First-principles data

| Formula | Space group | Case | Functional | Remark | Result | observed |
|---|---|---|---|---|---|---|
| zinc blende GaAs | F-43m | - | r2SCANh | - | volume 22.5 Å³ per atom | volume = 22.59 Å³/atom (diffraction) |
| cubic TaC | - | - | LDA | - | volume 10.8 Å³ per atom | volume = 11.04 Å³/atom (diffraction) |
| LaRu2GeAs | I4mm | - | optB86b-vdW | - | formation energy -0.73 eV per atom | - |
| Rb2PbCd2Te4 | C2/m | - | PET-MAD-S 1.6 (machine-learned potential) | without LO-TO splitting | highest zone-center phonon 160 cm⁻¹ | - |
| La4Pd2Zn3Ag3 | Fmm2 | - | r2SCAN | - | density of states within about 0.4 eV of the Fermi level 0.680 states/eV per atom | - |
| WN2 | Fd-3m | - | HSE06 | without LO-TO splitting | highest zone-center phonon 1280 cm⁻¹ | - |
| Ti3BC3 | P4/mmm | - | HISS | without LO-TO splitting | highest zone-center phonon 1393 cm⁻¹ | - |
| Sc3CoIn2 | P4/mmm | +2.4% biaxial strain in the (110) plane | PBEsol | - | volume 19.8 Å³ per atom | - |
| Cs4AuHCl2 | P2/m | +1.5% uniaxial strain along [010] | HSE06 | - | volume 43.9 Å³ per atom | - |
| YInSi2O7 | C2 | - | PBEsol | - | hole mass (harmonic mean over directions) 2.349 m_e; shear modulus (Hill average) 58.63 GPa; Young's modulus (Hill average) 155.2 GPa; highest zone-centre vibration of the computed cell 1054 cm⁻¹; Poisson's ratio (Hill average) 0.323; longitudinal speed of sound in a polycrystal 7.053 km/s | - |
| TaTiCo4Al4 | Cmmm | - | PBEsol | - | magnetic moment 0.53 μB per atom | - |
| Ag3TlTiS4 | P-43m | - | PBEsol+DMFT | - | largest lasting moment of a d shell in the paramagnet 0.000 μB; largest instantaneous moment of a d shell 1.496 μB | - |
| CoP2O6 | P-31m | - | r2SCAN | not the ground state; doubtful | hole mass (harmonic mean over directions) 6.737 m_e | - |
| AlPt2Ga | I4/mmm | - | LDA | - | density of states within about 0.2 eV of the Fermi level 0.380 states/eV per atom; mean Fermi velocity 8.850 10⁵ m/s | - |
| AlP | P4_2/mnm | +1.5% biaxial strain in the (100) plane, other dimensions held | PBEsol | - | energy relative to the unstrained cell 5.507 meV/atom; mean in-plane stress, positive in tension 2.703 GPa | - |
| ScRhPt2 | P4/mmm | on the lattice of ScRhAu2 | HSE06 | - | density of states within about 0.2 eV of the Fermi level 0.727 states/eV per atom; mean Fermi velocity 4.784 10⁵ m/s | - |